Computed values

formula, space group, case, theory, remark, formation energy from the elements [eV atom⁻¹], experiment
chalcopyrite MgGeAs2, -, -, r2SCAN+rVV10, -, -0.3, -
delta-GaSe, P63mc, "sheet, 1 layer", DFT (LDA), doubtful: it includes the strain energy of another functional's geometry, -0.5, -
ReCoP, Pnma, -, DFT (LDA), doubtful: it includes the strain energy of another functional's geometry, -0.4, -
Zr4CN3, Pm-3m, -, DFT-r2SCAN, -, -1.8, -
Th2Al5Pt, Amm2, -, MACE-MPA-0 (machine-learned potential), -, -0.6, -
Pt3PdS4, Fmmm, -, DFT-r2SCAN, -, -0.5, -
AlGa3In2As5P, Cm, -, MACE-MPA-0 (machine-learned potential), -, -0.3, -
nickeline (NiAs), -, -, DFT-PBE, -, -0.3, "formation enthalpy = -72 kJ/mol (hexagonal, 298 K)"
Sn2PtS3Se3, Cm, "sheet, 1 layer", DFT-r2SCAN, doubtful: it includes the strain energy of another functional's geometry, -0.5, -
BiSb, P2/c, -, PET-MAD-S 1.6 (machine-learned potential), -, 0.0, -
Sb4SeSTe4, Pm, -, optB88-vdW, -, -0.2, -
NiFe3Lu2B4C2, C222, -, PET-OMat-S (machine-learned potential), -, -0.4, -
rutile VO2, P42/mnm, -, DFT (LDA), doubtful: it includes the strain energy of another functional's geometry, -2.8, formation enthalpy = -713 kJ/mol (tetragonal)
CdZn4S5, I-4m2, -, DFT-PBE, -, -0.8, -
Sn2ZrGeO8, I-4, -, DFT-PBEsol, -, -2.1, -
Hg2Cd4SeSTe4, C2, -, DFT-r2SCAN, -, -0.5, -
ZnCd2Cl6, C2/m, -, PET-OMAD-S+D3(BJ) (machine-learned potential), -, -1.2, -
MoTiZnO6, Cm, -, DFT (LDA), -, -2.5, -
In3Al2GaS3Se3, Cm, -, DFT (LDA), doubtful: it includes the strain energy of another functional's geometry, -0.6, -
FeTiSb4, I422, -, SevenNet-l3i5 (machine-learned potential), -, -0.1, -
CuZn, R-3m, -, WC, doubtful: it includes the strain energy of another functional's geometry, -0.1, "CuZn (Pm-3m): formation enthalpy = -23.9 kJ/mol, or -0.124 eV/atom"
LiMg2Ag3, P-3m1, -, DFT-PBEsol, doubtful: it includes the strain energy of another functional's geometry, -0.2, -
SnZrO4, I41/amd, -, DFT-PBE, -, -2.3, -
InAlSc8La2N12, C2/m, -, rev-vdW-DF2, doubtful: it includes the strain energy of another functional's geometry, -1.7, -
CdZn3Cl8, R-3m, -, r2SCAN+D3(BJ), -, -1.4, -
PdNiK4As4, C2/m, -, PET-OMat-S (machine-learned potential), -, -0.4, -
Nb3TaO10, Cm, -, DFT (LDA), -, -3.2, -
Sn2Pb3Ca2Sb, P-4m2, -, DFT-PBE, -, -0.4, -
NbTaLiKO6, F-43m, -, MS2, doubtful: it includes the strain energy of another functional's geometry, -2.6, -
Sn2GeSi5, P1, -, SCAN, doubtful: it includes the strain energy of another functional's geometry, 0.1, -
In3ScO6, R3, -, DFT-PBEsol, -, -2.2, -
CdMgSTe, R3m, -, DFT (LDA), -, -0.8, -